DFT results

Compound; Space group; System; Method; Remark; Calculated band-gap energy [eV]; expt.
WSnSe4; P-6m2; -; rev-vdW-DF2; -; 0.00; -
trigonal Mo2S3Se; P3m1; uniaxial strain ∥ [1-100]: -1.5%; GFN1-xTB (tight binding); doubtful: it relaxed to a cell whose proportions differ from the given one's by over 8%; 0.83; Mo2S3Se (alloy, P63/mmc): optical gap = 1.79 eV (1 layer, photoluminescence)
GdScTe2; R-3m; +1.6% uniaxial strain along [1-100]; GGA-PBE; -; 0.00; -
trigonal BeZnS2; P3m1; biaxially strained by -1.5% in the (0001) plane; HSE06@PBE; -; 4.11; -
rhombohedral In4GaP3Sb2; R3m; -; SCAN; -; 0.00; -
L12 FePd3; -; biaxially strained by +1.6% in the (110) plane; GGA-PBE; -; 0.00; unstrained FePd3 (Pm-3m): band gap = 0 eV (a metal, no gap)
rhombohedral InGa2AlSe6; R3; uniaxial strain ∥ [0001]: -2%; GGA-PBEsol; -; 0.00; -
hexagonal Ga6N5P; P-6m2; -; HSE06@PBE; -; 0.98; -